crystal, space group, system, method, remark, result, measured
Hf6AlSiC4, P-6m2, -, DFT-PBE, -, volume 15 Å³/atom, -
Sb2Se3, -, freestanding sheet, PET-OMAD-S+D3(BJ) (machine-learned potential), -, mean in-plane Young's modulus of the sheet 45.09 N/m, -
layered hexagonal ScN, -, -, HSE03, -, theoretical smallest direct gap 2.059 eV, "ScN (rock-salt, Fm-3m): smallest direct gap = 2.1 eV"
Ba2FeNbO6, P4/mmm, at 7.5 GPa, revTPSS, -, density of states within about 0.2 eV of the Fermi level 0.245 states/eV per atom; spin polarisation near the Fermi level -41.33 %; largest spin moment on one atom 3.481 μB, -
Nb2SeS, P-6m2, -, DFT-PBEsol, -, lowest optical phonon at the zone centre (negative if imaginary) 150.3 cm⁻¹, -
TiVC2, R-3m, +1% biaxial strain in the (11-20) plane, DFT-r2SCAN, -, lattice constant c 14.85 Å; density 5.290 g/cm³; mean distance to the nearest neighbour 2.110 Å; shortest distance from Ti to its first shell of neighbours 2.151 Å; longest distance from Ti to its first shell of neighbours 2.165 Å; strain normal to the (11-20) plane -0.494 %, -
thulium iron boride Tm3Fe13B2, P6/mmm, -, DFT-PBE, -, volume 13 Å³/atom, -
intermetallic VW, R-3m, -, PET-OMat-S (machine-learned potential), -, volume 15 Å³/atom, -
iron boride FeB, Pnma, -2% (010) biaxial strain, PET-OMat-S (machine-learned potential), -, volume 8 Å³/atom, "unstrained FeB (Pnma): volume = 8.23 Å³/atom (300 K, diffraction)"
calcium lanthanum chromium oxide CaLaCrO4, Cmcm, -, PBE+U, -, volume 13 Å³/atom, -
strontium magnesium germanide SrMgGe, F-43m, -, DFT-PBEsol, -, elastic constant C44 13.16 GPa; Poisson's ratio (Hill average) 0.281; longitudinal speed of sound in a polycrystal 4.248 km/s; transverse speed of sound in a polycrystal 2.346 km/s; elastic Debye temperature 255.3 K, -
Ba2TiSnO6, Pmm2, "+1.5% uniaxial strain along [001], other dimensions held", DFT-PBE, -, "energy relative to the unstrained cell 1.381 meV/atom; uniaxial stress, positive in tension 2.389 GPa", -
chromium telluride CrTe2, Pa-3, -, DFT-PBEsol, doubtful: it includes the strain energy of another functional's geometry, energy relative to the octahedral (1T) structure 36.31 meV/atom, -
P2Se5, Fdd2, -2.4% (100) biaxial strain, optB88-vdW, -, "hole mass (harmonic mean over directions) 1.181 m_e; energy relative to the unstrained cell 2.819 meV/atom; mean in-plane stress, positive in tension -0.705 GPa", -
Ta2CS2, -, freestanding sheet, LDA (VWN), -, density of states within about 0.2 eV of the Fermi level 0.279 states/eV per atom, -
rutile GeO2, -, +4.5% [100]/[001] shear strain, DFT (LDA), -, theoretical band gap 1.3 eV, "unstrained GeO2 (rutile, P42/mnm): band gap = 4.68 eV"
barium niobium tin oxide Ba2NbSnO6, P4/mmm, -, MACE-MPA-0 (machine-learned potential), -, shear modulus (Hill average) 74.51 GPa; Young's modulus (Hill average) 181.9 GPa; elastic constant C11 221.6 GPa; elastic constant C12 58.54 GPa; elastic constant C13 52.43 GPa; elastic constant C33 207.0 GPa, -
Tl3AsS3, R3m, -, MACE-MPA-0 (machine-learned potential), -, formation energy -0.3 eV/atom, -
CsCu2Br3, Cmcm, on the lattice of CsCu2I3, AM05, -, hole mass (harmonic mean over directions) 2.521 m_e, -
PbSnTe2, R-3m, -, DFT-HSE06, -, theoretical smallest direct gap 0.613 eV, -
intermetallic Co7AuIn4, P2/m, -, DFT (LDA), doubtful: it includes the strain energy of another functional's geometry, formation energy 0.2 eV/atom, -
tin sulfide SnS2, Fd-3m, uniaxial strain ε = -0.8% along [111], DFT-PBE, -, hole mass (harmonic mean over directions) 0.779 m_e, -
tantalum tungsten titanium silicide TaWTi2Si4, Pmm2, +2% (100) biaxial strain, PET-OMat-S (machine-learned potential), -, volume 15 Å³/atom, -
niobium zirconium tantalum oxide NbZrTaO6, P3m1, -, DFT-PBEsol, -, theoretical band gap 0.0 eV, -
tungsten oxide WO3, Pm-3m, -1% (001) biaxial strain, DFT-PBEsol, doubtful, lowest optical phonon at the zone centre (negative if imaginary) -317.7 cm⁻¹, -
Li2TaNbO6, R3, -0.8% uniaxial strain along [0001], DFT-PBEsol, doubtful, mean electron effective mass 1.34 m_e, -
wurtzite BeSe, -, +3% (0001) biaxial strain, DFT-r2SCAN, -, volume 18 Å³/atom, -
H3OCl, -, freestanding sheet, DFT-HSE06, -, theoretical band gap 7.2 eV, -
niobium oxide Nb2O5, Pbam, uniaxial strain ε = -0.5% along [010], DFT-HSE06, -, theoretical smallest direct gap 4.021 eV, "unstrained Nb2O5 (orthorhombic, Pbam): band gap = 3.5 eV"
intermetallic TiWIr2, P4/mmm, -, DFT-PBE, doubtful: it includes the strain energy of another functional's geometry, formation energy -0.5 eV/atom, -
molybdenum oxide MoO3, -, "freestanding sheet, isotropic in-plane strain of -1.6%", DFT-PBE, -, electron affinity 6.7 eV, -
niobium vanadium sulfide NbVS4, P-6m2, -, LDA (VWN), -, theoretical band gap 0.0 eV, -